Simulation summary

r2SCAN gives thallium antimony telluride (TlSbTe₂) (R-3m, #166) a compression modulus of 33 GPa.
r2SCAN predicts that ZrCuGa (P6₃/mmc, #194) has a compression modulus of 132 GPa.
r2SCAN+U gives Li₄Mn₃O₈ (C2/m, #12) a compression modulus of 115 GPa.
r2SCAN gives Mn₅Al (P-3m1, #164) a compression modulus of 79 GPa.
r2SCAN predicts that Ti9C2N4 (P-3c1) has a compression modulus of 230 GPa.
r2SCAN+U gives t-lithium iron(III) oxide (Pna2₁, #33) a compression modulus of 88 GPa. When LiFeO2 (disordered rock salt, Fm-3m) is measured, the bulk modulus is 152.8 GPa (300 K, synchrotron powder XRD).
r2SCAN predicts that cubic perovskite EuPdH₃ has a compression modulus of 95 GPa.
r2SCAN+rVV10 predicts that Bi₃SbS₆ (P2₁/m, #11) has a compression modulus of 36 GPa.
r2SCAN predicts that Zr3Se4 (Cmmm) has a compression modulus of 86 GPa.
r2SCAN predicts that Ti6Ga2N (P4/mmm) has a compression modulus of 142 GPa.
r2SCAN predicts that Hf₂InB (P6₃/mmc, #194) has a compression modulus of 109 GPa.
r2SCAN gives MnPt4Cu3 (R-3m) a compression modulus of 207 GPa.
r2SCAN+rVV10 gives LaGdO₂ (R-3m, #166) a compression modulus of 131 GPa.
r2SCAN gives Hf₂TiN (Immm, #71) a compression modulus of 166 GPa.
r2SCAN gives Sc₂RuAu (Fm-3m, #225) a compression modulus of 137 GPa.
r2SCAN gives BaGdPd2P2 (P63/mmc) a compression modulus of 92 GPa.
r2SCAN gives chalcopyrite cadmium germanium phosphide (I-42d, #122) a compression modulus of 74 GPa.
r2SCAN+U gives BaVF₆ (P-1, #2) a compression modulus of 41 GPa.